Calculated properties

Formula	Space group	Case	Theory	Remark	Result	observed
ordered Sc0.5In0.5N	R-3m, No. 166	-	r²SCAN	-	calculated bandgap 2.29 eV	-
ordered VSe0.5S0.5	P-6m2, No. 187	-	PET-OMat-S (machine-learned potential)	-	elastic tensor component C44 135.3 GPa; ν (Hill average) 0.180; polycrystalline longitudinal elastic wave velocity v_l 6.000 km/s; shear sound speed (polycrystalline) 3.749 km/s; elastic Debye temperature θ_D 504.2 K	-
m-O2Zr	-	(100) in-plane biaxial strain of +0.8%	PBE	-	m_e* 1.55 m₀	-
Ti2NbN3	Pmmm	-	vdW-DF	-	electronic density of states near the Fermi level (within about 0.4 eV) 0.451 states/eV per atom	-
ordered TiGa0.5Al0.5	Pmm2, No. 25	-	PET-OMat-S (machine-learned potential)	without LO-TO splitting	maximum zone-center phonon frequency (no LO-TO splitting) 309 cm^-1	-
NdMo6Te8	R-3	-	PET-OMat-S (machine-learned potential)	without LO-TO splitting	maximum zone-center phonon frequency (no LO-TO splitting) 276 cm^-1	-
GaMn2NNi	P4/mmm, No. 123	-	SevenNet-l3i5 (machine-learned potential)	-	volume per atom 11.1 A^3/atom	-
ordered MnSe0.25Te0.75	Pmm2, No. 25	shear strain of +1.8% between the [100] and [001] directions	rev-vdW-DF2	-	mean nearest-neighbour distance 2.584 angstrom; shortest Te–neighbor distance in the first coordination shell 2.649 angstrom; maximum first-shell Te–neighbour separation r_max 2.658 angstrom	-
Cu3S2Se	P-6m2	-1.5% biaxial strain in the (0001) plane	PBEsol	-	calculated bandgap 0.00 eV	-
CaLiSb	P4/nmm, No. 129	(001) in-plane biaxial strain of +2%	PBEsol	-	strain energy 3.992 meV/atom; average of the two in-plane principal stresses (tension taken as positive) 1.338 GPa	-
RbNiCl3	P63/mmc	-1.5% biaxial strain in the (0001) plane	B3LYP	-	magnetization M 0.40 μB per atom	-
SnPbGe2	P-4m2	-	revPBE	-	calculated bandgap 0.00 eV	-
AlN2Y	R-3m, No. 166	-	AM05	without LO-TO splitting	maximum zone-center phonon frequency (no LO-TO splitting) 617 cm^-1	-
ordered Sn0.25Ge0.75Se0.75Te0.25	Pm, No. 6	-0.75% uniaxial deformation along [010]	HSE06@PBE	-	calculated E_g^dir 1.111 eV	-
Ca3PSb	Pmm2, No. 25	(010) in-plane biaxial strain of -0.75%	PBE	-	volume per atom 34.6 A^3/atom	-
AlO3Sc	R32, No. 155	uniaxial ε_[0001] = +2.4%, ε_⊥ = 0	PBE	-	strain energy 5.457 meV/atom; uniaxial tensile stress (negative in compression) 7.285 GPa	-
CeCuO4Zn	I4mm, No. 107	-	SevenNet-0 (machine-learned potential)	-	lowest zone-centre optic mode frequency (negative when imaginary) 78.54 cm^-1	-
AlCoCuPt	P4mm, No. 99	-	PBE	-	density 11.04 g/cm³; mean nearest-neighbour distance 2.513 angstrom; lattice parameter along the a axis 2.903 angstrom; c-axis length 6.148 angstrom; average of the 13 shortest interatomic distances from the Pt site 2.751 angstrom	-
LiTi2Te4	Fd-3m	-	PBE	-	maximum atom-resolved spin moment 0.458 μB	-
Sn4S5Se3	-	sheet	HSEsol	-	calculated bandgap 1.75 eV	-
Al5GaP6	P31m, No. 157	at the lattice parameters of Al5GaAs6	PBE0@PBE	-	calculated bandgap 2.99 eV	-
rock-salt VN	Fm-3m	-	LDA	without LO-TO splitting	maximum zone-center phonon frequency (no LO-TO splitting) 420 cm^-1	-
ordered Y2Mg0.5Zn0.5S4	F-43m, No. 216	uniaxial ε_[111] = +1.5%, ε_⊥ = 0	r²SCAN	-	mean nearest-neighbour distance 2.537 angstrom; shortest Mg–neighbor distance in the first coordination shell 2.488 angstrom; maximum first-shell Mg–neighbour separation r_max 2.502 angstrom	-
antiperovskite Fe3RhN	Pm-3m	-1% biaxial strain in the (001) plane	r²SCAN	-	magnetization M 1.91 μB per atom	unstrained Fe3RhN (Pm-3m): saturation moment per atom 1.66 μB (powder, saturation magnetisation)
Al6As5P	Pm, No. 6	(001) in-plane biaxial strain of -4.5%	r²SCAN	-	volume per atom 21.0 A^3/atom	-
KZn2Ga2	P4/nmm	-	SevenNet-l3i5 (machine-learned potential)	-	volume per atom 22.6 A^3/atom	-
ordered W0.5Mo0.5O3	P21, No. 4	+0.75% uniaxial deformation along [100]	PBEsol	-	volume per atom 13.8 A^3/atom	-
ordered W0.25Mo0.75SSe	P3m1, No. 156	shear strain of +3.6% between the [11-20] and [1-100] directions	PBE+D3(BJ)	doubtful: the gap is so narrow that the bands may be inverted	directionally averaged hole effective mass (harmonic mean) 1.169 m₀	-
ordered Sn0.5Si0.5O2	F-43m, No. 216	at the lattice parameters of GeSiO4	PBEsol+U	doubtful	directionally averaged hole effective mass (harmonic mean) 3.402 m₀	-
Co2MoVAs4	P-6m2	on the lattice of Co2MoVP4	PBE	-	electronic density of states near the Fermi level (within about 0.2 eV) 0.406 states/eV per atom	-
GeBi2Sb2I2	R-3m	-1.6% biaxial strain in the (0001) plane	rev-vdW-DF2	doubtful: the gap is so narrow that the bands may be inverted	directionally averaged hole effective mass (harmonic mean) 0.058 m₀	-
Al3Ga4P7	R3m, No. 160	-	GFN1-xTB (tight binding)	-	volume per atom 22.0 A^3/atom	-